[HSE06] CuHg2InSe4 (I-42m): calculated energy gap = 0.31 eV
[rVV10] SrMg2N2 (P-3m1): calculated energy gap = 1.84 eV
[TASK] ordered MgSe0.5S0.5 (P3m1), superlattice period 4 + 4: calculated energy gap = 5.07 eV
[HSE06] CaAl2B2O7 (R32), at 2 gigapascals: calculated energy gap = 6.57 eV
[rSCAN] Pb4Br4ICl3 (Cm): calculated energy gap = 3.02 eV
[HSE06] Hf4CN3 (Pmmm): calculated energy gap = 0.00 eV
[HSE06] SnGe2SiS8 (P-4): calculated energy gap = 3.48 eV
[HISS] TiGeTe (P4/nmm): calculated energy gap = 0.00 eV
[HSE06] Hf2GeN (P6_3/mmc), +2.4% equibiaxial strain in (0001): calculated energy gap = 0.00 eV
[r2SCAN-L] zinc-blende BeSe, sheared by +1.12% between the [001] and [110] axes: calculated energy gap = 2.99 eV; vs measured: unstrained BeSe (adamantine, F-43m): band gap 4.3 eV (300 K)
[HISS] BaC2 (C2/c): calculated energy gap = 3.83 eV
[PBEsol] Ga2Al2N3P (P3m1), +2.4% uniaxial strain along [1-100], other dimensions held: calculated energy gap = 0.00 eV
[HSE06] Ga3Al2PAs4 (R3m), on the lattice of In3Al2PAs4: calculated energy gap = 0.88 eV
[HSEsol] fcc Ir (Fm-3m): calculated energy gap = 0.00 eV; vs measured: band gap 0 eV (a metal, no gap)
[r2SCAN] NaLiSe (F-43m): calculated energy gap = 3.24 eV
[M08-SO] Li3PO4 (I-42m): calculated energy gap = 10.66 eV; vs measured: Li3PO4 (γ, Pnma): band gap 8.0 eV (single crystal)
[HSE06] CaMg3Ta2N6 (P1): calculated energy gap = 4.14 eV
[mTASK] SnSbSe3 (R-3): calculated energy gap = 0.22 eV
[evGW0@r2SCAN] AlBiO3 (C2/m): calculated energy gap = 4.18 eV
[LDA] Pb3SnSe3Te (R3m), -1% biaxial strain in the (0001) plane: calculated energy gap = 0.27 eV
[PBEsol] In3AlP4 (Pm): calculated energy gap = 1.11 eV; vs measured: In3AlP4 (alloy, P63mc): band gap 2.05 eV (nanostructure, 300 K, cathodoluminescence)
[vdW-DF3-opt2] In2AlSb3 (Imm2): calculated energy gap = 0.00 eV
[B3PW91] K2Ag2ThS4 (C2/m), uniaxial strain ∥ [100]: +0.8%: calculated energy gap = 2.85 eV
[HSE03] Ti4PdInC2 (P-6m2): calculated energy gap = 0.00 eV
[HISS] ZrOsSi (P-62m), using the ZrOsGe cell parameters: calculated energy gap = 0.00 eV; vs measured: unstrained ZrOsSi (Pnma): band gap 0 eV (a metal, no gap)
[evGW0@r2SCAN] chalcopyrite AgGaSe2 (I-42d), uniaxial strain ∥ [110]: +0.8%: calculated energy gap = 1.37 eV; vs measured: unstrained AgGaSe2 (I-42d): band gap 1.8 eV (powder, optical band gap)
[HISS] Ti3W3Ge2Si (P-62m): calculated energy gap = 0.00 eV
[TPSS] vacancy-ordered double perovskite Cs2PtCl6, at 2 gigapascals: calculated energy gap = 2.03 eV; vs measured: Cs2PtCl6 (Fm-3m) at ambient pressure: optical gap 2.16 eV (powder)
[HSE12+SOC] MgSrRh4 (F-43m): calculated energy gap = 0.00 eV
[r2SCAN] ordered Sn0.4375Si0.5625 (R3m): calculated energy gap = 0.00 eV
[PBEsol] AgAuPbO2 (C2/c): calculated energy gap = 0.50 eV
[LDA] LaCu2AsP (I4mm), using the LaRu2AsP cell parameters: calculated energy gap = 0.00 eV